Calculated properties

- (0001) hexagonal close-packed metallic lead surface, 14.6 Å film: DFT (r2SCAN) density of states within about 0.2 eV of the Fermi level 0.630 states/eV per atom
- (100) rutile hafnium dioxide surface, 12.1 Å film: DFT (r2SCAN) (remark: doubtful: it includes the strain energy of another functional's geometry) surface energy 1.5 J/m2
- CdH2O2, sheet: DFT (LDA) electron affinity 2.4 eV
- CoNiGeSi in Pmc2₁, #26: DFT-PBEsol volume 12 Å³/atom
- tin carbide in P6₃mc, #186, neutral Sn vacancy (site 1 of 2), 32-atom cell: DFT (LDA) (remark: doubtful) net spin moment of the cell 0.437 μB, largest spin moment on one atom 0.214 μB
- MnCoB₂ in Pmn2₁, #31: DFT-PBEsol density of states within about 0.2 eV of the Fermi level 0.511 states/eV per atom, spin polarisation near the Fermi level -48.20 %, largest spin moment on one atom 1.557 μB
- (112̄0) w-boron nitride surface, 3.8 Å film: HSE06@PBE theoretical band gap 3.6 eV; vs measured: bulk BN (phase not stated): band gap = 5.9 eV (298 K)
- Ta3VO10 in Amm2: r2SCANh theoretical widest gap near the Fermi level 2.960 eV, theoretical gap between filled and empty levels 2.960 eV
- AgAl in R-3m: DFT-PBE volume 17 Å³/atom; vs measured: volume = 17.18 Å³/atom (diffraction)
- ordered In₀.₇₅Ga₀.₂₅P in Pm, #6: DFT-PBEsol volume 24 Å³/atom
- (010) Ti₆CN₅ surface in C2/m, #12, 4.5 Å film: DFT-PBE surface energy 2.8 J/m2
- (110) zinc blende aluminium phosphide surface in F4̄3m, #216, 7.7 Å film: DFT-PBE (remark: doubtful: it includes the strain energy of another functional's geometry) surface energy 0.9 J/m2
- ordered MgS₀.₅Te₀.₂₅Se₀.₂₅ in Pm, #6: DFT-PBEsol mean electron mass 0.23 m_e
- (112̄0) ordered Mg₀.₅Cd₀.₅S₀.₅Se₀.₅ surface in P3m1, #156, 8.4 Å film: SCAN theoretical band gap 2.5 eV
- InGaAlAs₃ in Imm2, #44: r2SCAN+D3(BJ) energy of formation -0.5 eV/atom
- ordered Ge₀.₅Sn₀.₅O₂ in P2₁/c, #14: DFT-PBE bulk modulus 181 GPa
- Al2PSb in R3m: MACE-MPA-0 (machine-learned potential) energy of formation -0.3 eV/atom
- NaMo₃Se₃ in P6₃/m, #176, Li-for-Na substitution, 1 in 4: DFT (r2SCAN) lattice constant a 8.783 Å, lattice constant c 4.483 Å, mean distance from the doped site to its 12 nearest neighbours 3.425 Å, change in volume per atom -0.060 %
- (112̄0) CsLuS₂ surface in R3̄m, #166, 7.9 Å film: r2SCAN+rVV10 theoretical smallest direct gap 2.844 eV
- ordered Al₁.₅Ga₀.₅O₃ in R3, #146, Pb-for-Al substitution (site 2 of 3), 1 in 12: DFT (r2SCAN) net spin moment of the cell 1 μB, largest spin moment on one atom 0.236 μB
- ordered Zn₀.₇₅Cd₀.₂₅Te in P4̄3m, #215: DFT-PBE theoretical band gap 0.9 eV
- (001) Ti₂VN₃ surface in I4/mmm, #139, 18.8 Å film: DFT (r2SCAN) density of states within about 0.2 eV of the Fermi level 0.509 states/eV per atom
- zirconium orthosilicate, (110) surface slab, about 9 Å thick: DFT (r2SCAN) ionization energy 8.2 eV
- SrAl₄ in I4/mmm, #139, neutral Al vacancy (5-fold site), 25-atom cell, Sr-rich: WC (remark: doubtful: it includes the strain energy of another functional's geometry) defect formation energy 0.6 eV
- (101̄0) wurtzite silicon carbide surface, 5.3 Å film, hydrogen-capped: DFT-PBEsol (remark: doubtful: it includes the strain energy of another functional's geometry) surface energy relative to the bulk and H2 molecules 0.000 J/m²
- 4H-germanium in P6₃/mmc, #194, neutral lattice vacancy (site 2 of 2), 32-atom cell: DFT-PBE mean outward shift of the defect site's first shell of neighbours -0.138 Å, largest shift of a host atom 0.409 Å
- PtInSn in Pmmn: MACE-MPA-0 (machine-learned potential) lowest optical phonon at the zone centre (negative if imaginary) 39.28 cm⁻¹
- ordered LiTa₀.₅Nb₀.₅O₃ in R3, #146, neutral Nb vacancy, 40-atom cell, from the pure elements: DFT-PBE (remark: doubtful: it includes the strain energy of another functional's geometry) defect formation energy 17.2 eV
- ZnSiN2 in R-3m, (11-20) surface, 4.2 Å film: DFT-PBE work function 4.4 eV
- gallium antimonide: PET-OMat-S (machine-learned potential) bulk modulus 46 GPa; vs measured: bulk modulus = 57 GPa
- RuIr₂NiAl₄ in R3̄m, #166: PET-OMat-S (machine-learned potential) shear modulus (Hill average) 87.48 GPa, Young's modulus (Hill average) 229.2 GPa, elastic constant C11 341.3 GPa, elastic constant C12 141.0 GPa, elastic constant C13 120.6 GPa, elastic constant C33 363.7 GPa
- ordered Mg₀.₂₅Cd₀.₅Zn₀.₁₂₅Hg₀.₁₂₅Te in Imm2, #44, neutral Zn-on-Mg antisite (site 1 of 2), 32-atom cell, from the pure elements: PET-OMat-S (machine-learned potential) defect formation energy 0.9 eV